{"compound": "CaMg₄Ge₃", "space_group": "P4/mmm, no. 123", "method": "GGA-PBEsol", "density of states within about 0.2 eV of the Fermi energy [states/eV per atom]": 0.228, "polycrystalline shear modulus in the Voigt-Reuss-Hill approximation [GPa]": 31.40, "Young's modulus (Voigt–Reuss–Hill average) [GPa]": 78.56, "C11 [GPa]": 104.6, "C12 [GPa]": 19.42, "C13 [GPa]": 29.07}
{"compound": "CoPS", "space_group": "Pmn21", "method": "HSE", "formation energy per atom [eV atom⁻¹]": -0.62}
{"compound": "ordered Cs₀.₂₅Rb₀.₂₅K₀.₅O", "space_group": "C2, no. 5", "method": "LDA", "remark": "doubtful: it includes the strain energy of another functional's geometry", "enthalpy of mixing ΔH_mix from the C2/c end members CsKO₂ and RbKO₂ [meV atom⁻¹]": 1.767}
{"compound": "L12 Ni3Pd", "space_group": "Pm-3m", "method": "r²SCAN", "remark": "without LO-TO splitting", "highest Γ-point phonon frequency [cm^-1]": 271}
{"compound": "GaAl4P4N", "space_group": "P1", "method": "r²SCAN", "average volume per atom [A^3/atom]": 18.0}
{"compound": "ordered InAs₀.₆Sb₀.₄", "space_group": "Imm2, no. 44", "method": "BEEF-vdW", "computed band gap E_g [eV]": 0.00, "experiment": "InAs0.6Sb0.4 (random alloy without CuPt ordering, F-43m): band gap 0.12 eV (film, 13 K, photoluminescence)"}
{"compound": "VMoAs₂", "space_group": "P3̄m1, no. 164", "system": "at the lattice parameters of VMoP₂", "method": "LAK", "density of states within about 0.2 eV of the Fermi energy [states/eV per atom]": 0.475, "⟨v_F⟩ [10⁵ m/s]": 3.802}
{"compound": "WMo₂Se₂Te₄", "space_group": "P3m1, no. 156", "method": "optB88-vdW", "average volume per atom [A^3/atom]": 25.8}
{"compound": "LaAgO", "space_group": "P4/nmm, no. 129", "method": "LDA", "bulk modulus B [GPa]": 74}
{"compound": "kesterite Ag₂ZnGeS₄", "method": "GGA-PBEsol", "average volume per atom [A^3/atom]": 20.9}
{"compound": "MgAu₂ZnIn", "space_group": "P3m1, no. 156", "method": "GGA-PBEsol", "formation energy per atom [eV atom⁻¹]": -0.34}
{"compound": "CaRhO₆I", "space_group": "P312, no. 149", "system": "at the lattice parameters of BaRhO₆I", "method": "r²SCAN", "mean electronic dielectric constant ε_∞": 4.421, "static refractive index n(0) averaged over directions": 2.103}
{"compound": "Ba₂MgF₆", "space_group": "I4/mmm, no. 139", "method": "PBEsol+D3", "remark": "doubtful", "hole eff. mass (directional harmonic avg.) [m_e]": 2.558}
{"compound": "ordered Mg₀.₄Cd₀.₆Se", "space_group": "R3̄m, no. 166", "system": "sheared by +3.6% between the [11̄00] and [112̄0] axes", "method": "HSE", "computed band gap E_g [eV]": 1.02}
{"compound": "MgCd₂WN₄", "space_group": "I4̄2m, no. 121", "method": "HSE06+BSE", "n_BSE(589 nm)": 2.684}
{"compound": "Cs3Au3P2", "space_group": "R-3m", "method": "GGA-PBEsol", "bulk modulus B [GPa]": 22}
{"compound": "BaSrAu₂Sn", "space_group": "C2, no. 5", "method": "HSE", "computed band gap E_g [eV]": 0.00}
{"compound": "TaNb5As2P4", "space_group": "Imm2", "method": "PET-OMAD-S (machine-learned potential)", "polycrystalline shear modulus in the Voigt-Reuss-Hill approximation [GPa]": 89.08, "Young's modulus (Voigt–Reuss–Hill average) [GPa]": 228.2, "Poisson's ratio (Voigt–Reuss–Hill average)": 0.281, "longitudinal wave velocity of the polycrystalline aggregate [km/s]": 6.083, "isotropic aggregate V_S [km/s]": 3.358, "Debye temperature from elastic wave velocities [K]": 441.2}
{"compound": "YCo3B2", "space_group": "P6/mmm", "system": "at 15 GPa", "method": "GGA-PBEsol", "computed band gap E_g [eV]": 0.00, "experiment": "YCo3B2 (P6/mmm) at ambient pressure: band gap 0 eV (a metal, no gap)"}
{"compound": "CuYTe₂", "space_group": "I4̄2d, no. 122", "method": "HSE", "computed band gap E_g [eV]": 2.08, "experiment": "CuYTe2 (low-temperature trigonal, P-3m1): band gap 0.6 eV (ceramic)"}
{"compound": "KLiTe", "space_group": "Pnma, no. 62", "method": "GGA-PBEsol", "hole eff. mass (directional harmonic avg.) [m_e]": 0.639, "polycrystalline shear modulus in the Voigt-Reuss-Hill approximation [GPa]": 14.83, "Young's modulus (Voigt–Reuss–Hill average) [GPa]": 36.32, "Poisson's ratio (Voigt–Reuss–Hill average)": 0.224, "longitudinal wave velocity of the polycrystalline aggregate [km/s]": 3.492}
{"compound": "Pb₂SnSTe₂", "space_group": "Imm2, no. 44", "method": "HSE12", "average volume per atom [A^3/atom]": 31.2}
{"compound": "CsPbTlCl₆", "space_group": "P312, no. 149", "method": "MACE-MPA-0 (machine-learned potential)", "C44 [GPa]": 4.51, "Poisson's ratio (Voigt–Reuss–Hill average)": 0.307, "longitudinal wave velocity of the polycrystalline aggregate [km/s]": 2.166, "isotropic aggregate V_S [km/s]": 1.143, "Debye temperature from elastic wave velocities [K]": 110.1}
{"compound": "Cs₂PbH₄", "space_group": "I4/mmm, no. 139", "method": "HSE", "D_calc [g/cm3]": 4.605, "average nearest-neighbor distance [Å]": 2.600, "a [Å]": 4.673, "length of lattice vector c [Å]": 15.75, "mean distance between the lead site and the 6 closest atoms [Å]": 2.346}
{"compound": "SbI₃Br₂Cl₆", "space_group": "P1̄, no. 2", "system": "at a pressure of 4.5 GPa", "method": "MS0", "computed band gap E_g [eV]": 1.28}
{"compound": "Nb2GaC MAX phase", "space_group": "P63/mmc", "method": "r²SCAN", "average volume per atom [A^3/atom]": 14.4}
{"compound": "Sc2HfN2", "space_group": "Immm", "method": "PET-OMat-S (machine-learned potential)", "remark": "without LO-TO splitting", "highest Γ-point phonon frequency [cm^-1]": 518}
{"compound": "zinc-blende gallium nitride", "space_group": "F4̄3m, no. 216", "method": "RPA@r²SCAN", "energy relative to wurtzite [meV atom⁻¹]": 5.21}
{"compound": "InSnSb", "space_group": "P3m1, no. 156", "system": "under uniaxial strain of +1.5% in the [0001] direction", "method": "LDA", "computed band gap E_g [eV]": 0.00}
{"compound": "Li2TiN2", "space_group": "P-3m1", "system": "+2.4% uniaxial strain along [1-100], other dimensions held", "method": "rev-vdW-DF2", "E_strain [meV atom⁻¹]": 5.593, "uniaxial stress σ (positive in tension) [GPa]": 8.193}
{"compound": "NaBO2", "space_group": "Cc", "method": "GGA-PBEsol", "formation energy per atom [eV atom⁻¹]": -2.26, "experiment": "NaBO2 (R-3c): formation enthalpy -977 kJ/mol (298 K)"}
{"compound": "L12 AgCu₃", "space_group": "Pm3̄m, no. 221", "method": "r²SCAN", "formation energy per atom [eV atom⁻¹]": 0.10}